Computed values

CrS2 (chromium disulfide), sheet by DFT (PBE) -> mean distance to the nearest neighbour 2.349 Å, height between the outermost atoms 2.737 Å, lattice constant a 3.307 Å, mean distance from the S site to its 3 nearest neighbours 2.349 Å
NiO (nickelous oxide) (space group Fm-3m) by DFT (PBEsol) (remark: not the ground state) -> theoretical band gap 0.00 eV; vs experimental value: band gap 4.2 eV (probably from optical gap)
CsAsCl4 (space group Cmmm) by DFT-LDA (remark: doubtful) -> mean electron effective mass 0.73 m_e
2H-gallium monoarsenide, +1.5% biaxial strain parallel to (0001) by Tersoff (force field) -> energy relative to the unstrained cell 4.221 meV/atom, mean in-plane stress, positive in tension 1.964 GPa
Mo2SSe3, sheet, isotropic in-plane strain of +1.5% by PBE0@PBE -> theoretical smallest direct gap 2.507 eV
Mg6AlSn (space group P-6m2) by r2SCAN meta-GGA -> density of states within about 0.2 eV of the Fermi level 0.335 states/eV per atom
MoPtSe2Te2 (space group P3m1) by DFT-LDA -> theoretical band gap 0.00 eV
MnFeNi6 (space group P4/mmm), +0.5% biaxial strain parallel to (100) by PET-OMat-S (machine-learned potential) -> volume 11.2 Å³/atom
CoCu3 (space group R-3m) by AM05 -> formation energy 0.08 eV/atom
HfTi3Se6S2, sheet, on the lattice of HfSn3Se6S2 by DFT (PBEsol) -> theoretical band gap 0.25 eV
InGaScN3 (space group I4mm) by DFT (PBE) -> formation energy -0.42 eV/atom
CaMgPt3O8 (space group R3m) by SevenNet-0 (machine-learned potential) (remark: without LO-TO splitting) -> highest zone-center phonon frequency 578 cm-1
stannite copper cadmium tin selenide (space group I-42m) by DFT (PBEsol) -> volume 24.0 Å³/atom; vs experimental value: volume 24.26 Å³/atom (diffraction)
Ag2Co2AlGaO6 (space group Pmm2), +1.2% biaxial strain in the (001) plane by DFT (PBE) (remark: not the ground state) -> net magnetic moment 0.51 μB/atom
Ti4NbN5 (space group R-3m), uniaxially strained by +3% along [0001] by SevenNet-0 (machine-learned potential) -> volume 10.0 Å³/atom
Sn8Se7Te (space group C2/m) by DFT (PBEsol) -> formation energy -0.41 eV/atom
Ga3PAs2 (space group Cm) by DFT (PBE) (remark: without LO-TO splitting) -> highest zone-center phonon frequency 339 cm-1
Al5GaN6 (space group P31m) by optB88-vdW -> mean electron effective mass 0.30 m_e
WMoS4, sheet by HSE06 hybrid DFT -> theoretical smallest direct gap 2.264 eV
white tin (elemental tin), +1% biaxial strain parallel to (001) by DFT (PBEsol) -> lattice constant a 5.887 Å, lattice constant c 3.142 Å, density 7.242 g/cm³, mean distance to the nearest neighbour 3.047 Å, shortest distance from Sn to its first shell of neighbours 3.047 Å, longest distance from Sn to its first shell of neighbours 3.142 Å; vs experimental value: unstrained Sn (body-centred tetragonal, I41/amd): density 7.28 g/cm³; unstrained Sn (β, I41/amd): a = 5.83 Å
HfNbCN (space group P4/mmm) by PET-OMat-S (machine-learned potential) -> bulk modulus 262 GPa
KNO3 phase IV (space group Pnma) by DFT (PBE) -> theoretical smallest direct gap 2.927 eV
Si6CGe5 (space group P3m1) by GFN1-xTB (tight binding) -> density of states within about 0.4 eV of the Fermi level 0.095 states/eV per atom
PtNiSi2 (space group Pmc21), -0.75% biaxial strain parallel to (001) by PET-OMat-S (machine-learned potential) -> energy relative to the unstrained cell 1.125 meV/atom, mean in-plane stress, positive in tension -1.774 GPa
BaPCl (space group I4mm) by PET-OMat-S (machine-learned potential) -> volume 33.5 Å³/atom
MnHfNb2O8 (space group P2) by r2SCAN meta-GGA -> largest spin moment on one atom 4.510 μB
TiNb5W2C4 (space group Pm), uniaxially strained by -0.8% along [001] by DFT (PBE) -> density of states within about 0.4 eV of the Fermi level 0.427 states/eV per atom
GaAl6P7 (space group Cm), -3% biaxial strain parallel to (010) by MACE-MPA-0+D3(BJ) (machine-learned potential) -> energy relative to the unstrained cell 20.92 meV/atom, mean in-plane stress, positive in tension -5.537 GPa
Na4CuPdF8 (space group P-1) by DFT (PBEsol) -> largest spin moment on one atom 0.695 μB
Co2PtNi (space group C2/m), +1.2% biaxial strain in the (001) plane by SCAN -> net magnetic moment 1.22 μB/atom
CrAl2B6 (space group R-3m) by r2SCAN meta-GGA -> theoretical band gap 0.00 eV
PbSnCl6 (space group Pmma) by optB88-vdW -> volume 29.7 Å³/atom